DFT results

DFT-PBEsol predicts that TlYSe2 (R-3m) has a lowest ω_opt(Γ) (< 0 if imaginary) of 46.68 cm⁻¹, an average high-frequency dielectric constant of 8.664, an isotropically averaged linear thermal expansion coefficient (TEC) at 300 K of 17.49 ppm/°C, a linear thermal expansivity normal to the c-axis at 300 K of 13.70 ppm/°C, a linear thermal expansion coefficient parallel to the c axis at 300 K of 25.07 ppm/°C and a thermodynamic Grüneisen parameter γ_th at 300 K of 1.622.

DFT-PBEsol predicts that Ba2PI (R-3m) (remark: doubtful) has an ε_s of 13.8.

DFT-PBEsol predicts that fluorite CdF2 (Fm-3m, cubic) (at a pressure of 10 GPa) has an elastic tensor component C44 of 28.95 GPa, a ν_VRH of 0.388, a longitudinal sound speed in the polycrystalline material of 5.502 km s⁻¹, a shear sound speed (polycrystalline) of 2.356 km s⁻¹ and a Debye temperature derived from elastic moduli of 344.9 K. Experimentally, CdF2 (Fm-3m) at ambient pressure has a C44 of 21.8 GPa and a Debye temperature of 328 K. Experimentally, CdF2 (fluorite, Fm-3m) at ambient pressure has a Poisson's ratio of 0.36 (295 K, Hill average of single-crystal constants, ultrasonic pulse), a longitudinal speed of sound of 4.829 km/s (295 K, Hill average of single-crystal constants, ultrasonic pulse) and a transverse speed of sound of 2.26 km/s (295 K, Hill average of single-crystal constants, ultrasonic pulse).

DFT (r2SCAN) gives MoVN2 (P-6m2, hexagonal) a formation energy of -0.77 eV per atom.

DFT-PBEsol gives PdAuGaSb (P3m1, trigonal) (in the PdAuSnSb lattice) a basal-plane ρλ of 11.47 10⁻¹⁶ Ω m² and a ρλ product along [001] of 14.06 10⁻¹⁶ Ω m².

DFT-PBEsol predicts that rock-salt NbC (Fm-3m, cubic) (ε_[001] = +0.75%, uniaxial) has an electronic DOS in a window of about ±0.2 eV centered on the Fermi energy of 0.364 states/eV per atom, a Fermi-surface average of v_F of 8.144 10⁵ m/s, an isotropically averaged Drude plasma energy of 7.546 eV, an ω_p (basal plane) of 7.566 eV, a Drude ħω_p (c-axis component) of 7.506 eV and an orientation-averaged ρλ product of 7.103 10⁻¹⁶ Ω m².

DFT (r2SCAN) predicts that TiTaC2 (P4/mmm, tetragonal) (in the ZrTaC2 lattice) has a ρ(300 K) of 34.1 μΩ-cm.

PET-OMat-S (machine-learned potential) predicts that antiperovskite Sr3NSb (Pm-3m) has an orientation-averaged phonon thermal conductivity at 300 K of 2.431 W/(m K) and an isotropic average of the lattice thermal conductivity tensor at 300 K in the absence of isotopic disorder of 2.437 W/(m K).